How well do first-principles methods describe C7H6BFO3 (P-1)?

Volume
- calculated, r2SCAN+rVV10: 9.35 Å³/atom
- expt.: 10.24 Å³/atom (293 K, diffraction)